Computed values

* BeGeN₂ in Pmc2₁: DFT-HSE06 calculated band gap 4.9 eV [observed: band gap 4.9 eV (powder, diffuse reflectance)]
* BaSO₄ in I4₁/amd: DD-r2SCANH with spin-orbit coupling calculated band gap 9.8 eV
* KInSiS₄ in I4̄: DFT-HSE06 calculated band gap 4.0 eV
* lead lutetium selenide (PbLu₂Se₄) in I4₁/amd: HSE06+D3 calculated band gap 1.6 eV
* lithium vanadium nitride (LiVN₂) in P4/nmm: DFT-HSE06 calculated band gap 0.8 eV
* CoVO(AsO4) in C2/c: DFT-HSE06 calculated band gap 2.6 eV
* rubidium zinc arsenide (RbZn₄As₃) in P4/mmm: DFT-HSE06 calculated band gap 0.7 eV [observed: band gap 0.58 eV (polycrystal, Arrhenius fit of intrinsic resistivity above 595 K)]
* sodium rhenium oxide (NaReO₄) in Cmcm: DFT-PBE calculated band gap 4.4 eV